RaMgSbH (P3m1, #156), on the lattice of RaMgAsH by DFT (PBEsol) -> elastic Debye temperature 248.4 K
Ag2CdSiS4 (I-42m, #121) by r2SCAN meta-GGA -> elastic Debye temperature 230.1 K
BaFeMnP2 (I-4m2) by MACE-MPA-0 (machine-learned potential) -> elastic Debye temperature 365.2 K
ScAlO3 (P21/m, #11) by DFT (PBEsol) -> elastic Debye temperature 677.9 K
LiBGeS4 (I-4) by DFT (PBEsol) -> elastic Debye temperature 356.8 K
ZnSe (R3m, #160) by optB88-vdW -> elastic Debye temperature 261.2 K; vs expt.: ZnSe (F-43m): Debye temperature 278.5 K (from elastic constants, ultrasonic elastic constants at low temperature)
Nb2V2C3 (C2/m, #12) by DFT (PBEsol) -> elastic Debye temperature 684.6 K
BaPbHgO2Cl2 (Cm) by HSE06 hybrid DFT -> elastic Debye temperature 166.0 K
HfCoGa2 (Cmcm, #63) by DFT (PBEsol) -> elastic Debye temperature 368.0 K
La2CoAg (R3m) by PET-OMat-S (machine-learned potential) -> elastic Debye temperature 169.4 K
YGaN2 (P3m1) by DFT (PBEsol) -> elastic Debye temperature 371.3 K
ZnPb2SnS4 (C2/m) by DFT (PBEsol) -> elastic Debye temperature 184.0 K
Ac2OH4 (R-3m, #166) by DFT (PBEsol) -> elastic Debye temperature 282.4 K
La2Se2HF (P-6m2, #187) by DFT (PBEsol) -> elastic Debye temperature 339.6 K
V11Mn (Immm) by DFT (PBEsol) -> elastic Debye temperature 358.4 K
Ca3BiClBr2 (P4/mmm, #123) by DFT (PBEsol) -> elastic Debye temperature 236.6 K
NbV2Ge (Ama2, #40) by DFT (PBEsol) -> elastic Debye temperature 380.1 K
ordered Mg0.25Cd0.5Hg0.25Te (P3m1, #156) by r2SCAN meta-GGA -> elastic Debye temperature 157.7 K
Ba4Se3 (R-3m, #166) by HSE06 hybrid DFT -> elastic Debye temperature 157.5 K
HfRuGe (P-6m2, #187) by DFT (PBEsol) -> elastic Debye temperature 284.9 K
AgCu8 (P-31m) by EAM (force field) -> elastic Debye temperature 221.0 K
ordered Mg0.5Cd0.5Se (Amm2, #38), on the lattice of MgCdTe2 by HSE06 hybrid DFT -> elastic Debye temperature 175.8 K
Cr5Ni3 (Cmmm) by r2SCAN meta-GGA -> elastic Debye temperature 475.5 K
TiSe (P-6m2, #187) by r2SCAN meta-GGA -> elastic Debye temperature 480.6 K
SrY2S3 (Immm, #71) by PET-OMat-S (machine-learned potential) -> elastic Debye temperature 354.0 K
MgZnLa2Ge2 (Immm) by r2SCAN meta-GGA -> elastic Debye temperature 295.0 K
SrCaNI (P63mc, #186) by PET-OMat-S (machine-learned potential) -> elastic Debye temperature 281.0 K
BaNiGe2 (Cmcm, #63) by r2SCAN meta-GGA -> elastic Debye temperature 279.2 K
TiSi3C4 (Amm2) by DFT (PBEsol) -> elastic Debye temperature 860.4 K
Mg5Ag6Al (Immm), on the lattice of Mg5Ag6In by r2SCAN meta-GGA -> elastic Debye temperature 274.2 K
La4SnSbTe2 (P2/m, #10) by DFT (PBEsol) -> elastic Debye temperature 219.7 K
Be2Zn2STe3 (R3m) by GAM -> elastic Debye temperature 286.5 K